Calculated properties

## tetragonal ZrTiO₄ (I4̄m2), (100)-oriented surface, film thickness 5.8 Å
PBEsol results
computed Eg: 2.6 eV
experimental value: bulk ZrTiO4 (alloy, Pbcn): band gap 3.65 eV (diffuse reflectance at room temperature)

## hexagonal MnB₂ (P6/mmm)
HSE03 results
maximum local spin moment: 3.269 μ_B
experimental value: ordered moment 2.6 μB (for Mn, by neutron diffraction)

## tetragonal LaNi₂Ge₂ (I4/mmm), (100)-oriented surface, film thickness 4.2 Å
r2SCAN results
remark: doubtful: it includes the strain energy of another functional's geometry
surface energy: 1.3 J/m^2

## HfTiS4 (Pc)
revPBE results
computed Eg: 0.4 eV